First-principles data

1. 2H-gallium antimonide, at 2 gigapascals: HSE calculated band gap Eg 0.84 eV [measured: GaSb (P63mc): band gap 0.84 eV (nanostructure, monochromated valence EELS onset)]
2. SrTi2GeO6 (space group P4/mmm), at 2 GPa: mBJ calculated band gap Eg 2.88 eV
3. SrRu2As2 (space group I4/mmm), -3% strain applied along the [100] axis: r²SCAN calculated band gap Eg 0.00 eV [measured: unstrained SrRu2As2 (I4/mmm): band gap 0 eV (a metal, no gap)]
4. Pb3CdSeTe3 (space group Pmmm): GGA-PBEsol calculated band gap Eg 0.00 eV
5. wurtzite aluminum phosphide (space group P6_3mc): GW (G0W0@PBEsol) calculated band gap Eg 2.77 eV [measured: AlP (zincblende, F-43m): band gap 2.45 eV (298 K, indirect)]
6. BeCd2HgTe4 (space group Pm), biaxial ε∥ = +0.75%, (010) plane: GGA-PBE calculated band gap Eg 0.49 eV
7. TiNbO4 (space group Cmmm), +3.38% [001]/[010] shear strain: DFT-LDA calculated band gap Eg 0.00 eV
8. fluorite-type cobalt disilicide (space group Fm-3m), +1.5% biaxial (001) strain at constant perpendicular cell length: r²SCAN calculated band gap Eg 0.00 eV